Calculated properties

## CaMg<sub>3</sub>O<sub>4</sub> in Cmmm
r²SCAN results
cell volume per atom: 10.5 Å3/atom

## La<sub>4</sub>PtO<sub>8</sub> in Cmmm
r2SCAN+U+rVV10 results
cell volume per atom: 14.3 Å3/atom

## SbBr3 in Pnma
r2SCAN+rVV10 results
cell volume per atom: 33.2 Å3/atom
experiment: volume = 34.31 Å³/atom (diffraction)

## Sr<sub>16</sub>Ge<sub>7</sub>O<sub>29</sub>(CO<sub>3</sub>) in P1, ISPIN = 1
r2SCANh results
cell volume per atom: 14.7 Å3/atom

## La<sub>3</sub>Pt<sub>4</sub>Zn<sub>4</sub> in Immm
r²SCAN results
cell volume per atom: 20.4 Å3/atom

## CsNiFeF<sub>6</sub> in Imma
r2SCAN+U results
cell volume per atom: 15.5 Å3/atom

## TiPd<sub>2</sub>Al<sub>3</sub> in P4/mmm
r²SCAN results
cell volume per atom: 14.9 Å3/atom

## Mo2NiB2 in Immm
r²SCAN results
cell volume per atom: 10.2 Å3/atom
experiment: volume = 10.23 Å³/atom (diffraction)

## Fe<sub>3</sub>Pt<sub>4</sub>Ga in P4/mmm
r²SCAN results
cell volume per atom: 14.1 Å3/atom

## Ag<sub>8</sub>Cu<sub>8</sub>Zn<sub>8</sub>Sn<sub>7</sub>WSe<sub>32</sub> in I-4
r2SCAN+rVV10 results
cell volume per atom: 24.1 Å3/atom

## MgBeGe<sub>2</sub>As<sub>4</sub> in I-4
r²SCAN results
cell volume per atom: 22.2 Å3/atom

## Dy<sub>2</sub>NiIr in P2<sub>1</sub>/m
r²SCAN results
cell volume per atom: 20.4 Å3/atom